First-principles data

Task: estimate the LDA result for cubic Ge3Sn (Fm-3m).
Answer: heat of formation 0.25 eV per atom

Task: estimate the MACE-MPA-0 (machine-learned potential) result for monoclinic Hf5NbC6 (C2/m) (under biaxial strain of +1% in the (001) plane).
Answer: volume per atom 12.5 Å3/atom

Task: estimate the GGA-PBE result for BaSnO2S (P4/mmm) (remark: doubtful).
Answer: average DOS within approximately ±0.2 eV of the Fermi level 0.116 states/eV per atom

Q: What does GGA-PBE give for alpha-cristobalite SiO2 (P41212)?
A: The volume per atom is 15.4 Å3/atom.
In the lab, SiO2 (P41212) shows a volume of 14.11 Å³/atom (10 K, diffraction).